## intermetallic MgPt<sub>2</sub>Ni (space group P4/mmm, No. 123), alternating spin-up and spin-down (100) planes
DFT-r2SCAN results
remark: doubtful
relative energy E<sub>rel</sub> (FM-initialized state taken as zero): 70.14 meV per Ni atom

## Cs4TaNb3N8 (space group P-4)
DFT-HSE06 results
calculated direct band gap: 2.813 eV

## FeCo2Pt5 (space group Cmmm)
BEEF-vdW results
calculated band-gap energy: 0.0 eV

## KAg<sub>3</sub>CdC<sub>6</sub>N<sub>6</sub> (space group P312, No. 149), +0.5% biaxial strain parallel to (0001)
DFT-HSE06 results
calculated direct band gap: 3.514 eV

## HfSi<sub>3</sub>O<sub>8</sub> (space group C2/m, No. 12)
DFT (LDA) results
remark: doubtful: it includes the strain energy of another functional's geometry
formation energy per atom: -3.1 eV atom⁻¹

## Cu<sub>2</sub>HgSnS<sub>2</sub>Se<sub>2</sub> (space group Fmm2, No. 42)
r2SCAN0 results
calculated band-gap energy: 1.4 eV

## intermetallic YHgPb (space group P6<sub>3</sub>mc, No. 186)
HISS results
volume: 26 Å³/atom

## SiO<sub>2</sub> (space group Cc, No. 9), +1.5% equibiaxial strain in (001), other strain components zero
DFT-r2SCAN results
E(ε) − E(0): 1.034 meV/atom
mean biaxial stress (tension positive): 1.169 GPa

## CrV3C2N2 (space group P-6m2)
DFT-PBEsol results
formation energy per atom: -0.6 eV atom⁻¹

## CsAs<sub>4</sub>N<sub>3</sub>O<sub>6</sub> (space group P6/mmm, No. 191), +3.6% shear, axes [1-100] and [11-20]
GAM results
remark: doubtful
harmonic mean of the directional hole effective masses: 2.972 m_0

## PbBeZn<sub>2</sub>Te<sub>4</sub> (lead beryllium zinc telluride) (space group P3m1, No. 156)
DFT-r2SCAN results
volume: 31 Å³/atom

## CdHg<sub>5</sub>SSe<sub>5</sub> (space group P3m1, No. 156)
DFT-r2SCAN results
VRH shear modulus G: 13.56 GPa
Young's modulus E in the Hill approximation: 37.37 GPa
C11: 70.05 GPa
C12: 45.11 GPa
C13: 37.06 GPa
C33: 81.59 GPa

## intermetallic Mn<sub>8</sub>Co<sub>10</sub>NiPd (space group I4/mmm, No. 139), -1.2% biaxial strain parallel to (001)
DFT-PBEsol results
net magnetization: 1.7 Bohr magnetons per atom

## Hf<sub>3</sub>Ge<sub>4</sub> (hafnium germanide) (space group Cmcm, No. 63)
MACE-MPA-0 (machine-learned potential) results
volume: 18 Å³/atom

## Cd3SeTe2 (space group I4/mmm), at 3 GPa
PET-OMat-S (machine-learned potential) results
volume: 26 Å³/atom

## wurtzite InAs
DFT-PBEsol results
calculated band-gap energy: 0.0 eV
measured: InAs (wurtzite, P63mc): band gap 0.44 eV (nanostructure, 300 K, polarized photocurrent spectroscopy)

## AlIn3Br12 (space group C2), +2.4% biaxial strain in the (100) plane
rev-vdW-DF2 results
E(ε) − E(0): 4.927 meV/atom
mean biaxial stress (tension positive): 1.123 GPa

## Cu2HgSnTe4 (space group C2)
BLYP results
relative energy E<sub>rel</sub> (reference: I-42m ordering): 2.936 meV/atom

## LaB<sub>2</sub>C (space group R-3m, No. 166)
DFT-HSE06 results
volume: 13 Å³/atom

## CoPtNi3Al3 (space group Amm2), +1% biaxial strain in the (010) plane
DFT-PBEsol results
calculated band-gap energy: 0.0 eV

## intermetallic TaCu<sub>5</sub> (space group P-62m, No. 189), uniaxial strain ε = +3% along [0001]
DFT-r2SCAN results
volume: 13 Å³/atom

## Ba2SrTi3O9 (space group Cm)
SevenNet-l3i5 (machine-learned potential) results
formation energy per atom: -3.1 eV atom⁻¹

## CsPuCO<sub>5</sub> (space group P6<sub>3</sub>/mmc, No. 194)
DFT-PBEsol results
remark: without LO-TO splitting
highest phonon wavenumber at q = 0 (without LO–TO splitting): 1470 cm^-1

## CsIF<sub>6</sub> (space group R-3m, No. 166)
HSEsol results
absorption edge at α = 10 μm⁻¹: 5.156 eV
reflectance R at λ = 589 nm: 5.778 %
index of refraction at 589 nm: 1.633
extinction coefficient at 589 nm: 0.000
index of refraction at 193 nm: 1.085
extinction coefficient at 193 nm: 0.000